DFT results

Calculations on β-Ag2Se with HSEsol yield a cell volume per atom of 19.4 Å3/atom. When it is measured, the volume is 19.80 Å³/atom (diffraction).
With DFT-PBE, we obtain for BrH3Mg2O3 (No. 166) a heat of formation of -1.73 eV atom⁻¹.
With DFT-r2SCAN, we obtain for CuAu3S2 (C2/m) a high-frequency dielectric constant ε∞ (r2SCAN) of 11.16.
Calculations on CsFeO2 (No. 46) with DFT-HSE06 yield a Heyd–Scuseria–Ernzerhof (HSE06) energy gap Eg of 4.81 eV.
Calculations on AsBeNa (No. 187) with r2SCAN+rVV10 yield a cell volume per atom of 18.8 Å3/atom. Experimentally, AsBeNa (P63/mmc) has a volume of 18.85 Å³/atom (diffraction).
Calculations on Pb3S3Zr2 (No. 187) (ISPIN = 1) with DFT-r2SCAN yield a shear modulus μ of 16.3 GPa and a Young's modulus of elasticity of 44.9 GPa.
With DFT-r2SCAN, we obtain for BeN2W (No. 186) a K0 of 307 GPa.
Calculations on CaClNSr (No. 166) with DFT-HSE06 yield a calculated smallest direct gap of 3.01 eV.
Calculations on BLi2O4Y (No. 121) with DFT-r2SCAN yield a heat of formation of -2.84 eV atom⁻¹.
With DFT-HSE06, we obtain for Ag2GeTe3 (No. 9) a calculated smallest direct gap of 0.63 eV, a density ρ of 5.89 g/cc and a formation energy ΔEcp relative to the most competing phases of -28 meV atom⁻¹.
Calculations on B11O10S7Si2 (No. 147) with DFT-r2SCAN yield a calculated band gap of 3.30 eV.
With DFT-r2SCAN, we obtain for Ca2LuNbO6 (P21/c) a density ρ of 5.77 g/cc, a formation energy ΔEcp relative to the most competing phases of -5 meV atom⁻¹ and an atomisation energy per atom of 6.60 eV atom⁻¹.
Calculations on AlBa2O6Ta (No. 225) with DFT-r2SCAN yield a cell volume per atom of 12.7 Å3/atom.
With HSE06 with spin-orbit coupling, we obtain for La3Li3Sb4 (No. 220) a HSE06 direct–fundamental gap difference including SOC of 0.02 eV and a HSE06 band gap reduction due to spin-orbit coupling of 0.18 eV.
With DFT-PBE, we obtain for N2NiW (No. 187) a calculated band gap of 0.00 eV.
Calculations on CuGeHY (No. 164) with DFT-r2SCAN yield a heat of formation of -0.62 eV atom⁻¹.
With DFT-HSE06, we obtain for NaNiIO6 (P312) a calculated smallest direct gap of 3.36 eV.
Calculations on Cl6Fr2LuNa (No. 225) with G0W0 with spin-orbit coupling yield a calculated band gap of 8.20 eV.
Calculations on As3Ge3Rb (No. 36) with DFT-r2SCAN yield a shear modulus μ of 15 GPa and a Young's modulus of elasticity of 37 GPa.
With DFT-r2SCAN, we obtain for AgCuF6 (No. 149) a largest atomic magnetic moment of 1.05 μ_B and a saturation magnetisation μ_0M_s of 0.00 T.
Calculations on Li2MgSnS4 (P2/m) with DFT-r2SCAN yield a heat of formation of -1.19 eV atom⁻¹.
With r2SCAN+rVV10, we obtain for CsBaSb (P4/nmm) a cell volume per atom of 51.6 Å3/atom.
With DFT-r2SCAN, we obtain for F6MgSi (No. 163) a heat of formation of -3.59 eV atom⁻¹.
With the learned potential PET-OMATPES, at its own relaxed structure and not DFT's, we obtain for C8Ni2Si9 (No. 119) an equilibrium volume predicted by a machine-learned interatomic potential of 10.42 Å3/atom, a formation energy ΔEf with structures relaxed and evaluated by a machine-learned interatomic potential of -0.187 eV atom⁻¹ and a ML-potential decomposition energy (negative if stable, all structures relaxed with the same potential) of 154 meV atom⁻¹.
Calculations on Cr4Fe5Ge2 (No. 166) with DFT-PBEsol yield a largest atomic magnetic moment of 1.39 μ_B, a saturation magnetisation μ_0M_s of 0.34 T, an absolute DOS spin polarization at EF of 32 % and a ferromagnetic stabilization energy relative to the lowest competing magnetic order of 18 meV per magnetic atom.
Calculations on AsBiLa (No. 129) with DFT-r2SCAN yield a density ρ of 8.01 g/cc, a formation energy ΔEcp relative to the most competing phases of 241 meV atom⁻¹, an atomisation energy per atom of 4.01 eV atom⁻¹ and a N(EF) of 0.82 per eV per atom.
Calculations on H4Th2Zn (No. 140) with r2SCAN+D4 yield a magnetization M of 0.00 μB per atom.
With r2SCAN+rVV10, we obtain for Br4CrNa2 (No. 12) a ferromagnetic stabilization energy at fixed geometry of -5.9 meV per magnetic atom, a shift in FM stabilisation energy relative to antiparallel order for each 1% of volume expansion of 0.17 meV per magnetic atom, a ratio of local moment magnitudes in the ferromagnetic state to those in the antiferromagnetic state of 1.00 and a volume expansion with ferromagnetically aligned spins relative to antiferromagnetically aligned spins of 0.08 %.
With r2SCAN+rVV10, we obtain for Au2S4Si (No. 12) a heat of formation of -0.32 eV atom⁻¹.
With DFT-HSE06, we obtain for UNCl (R-3m) a calculated smallest direct gap of 1.37 eV.
Calculations on CrOsRu (No. 40) with DFT-r2SCAN yield a shear modulus μ of 144 GPa and a Young's modulus of elasticity of 364 GPa.
With r2SCAN+rVV10, we obtain for ordered Cs0.75Li0.25Cl (No. 38) a heat of formation of -2.23 eV atom⁻¹.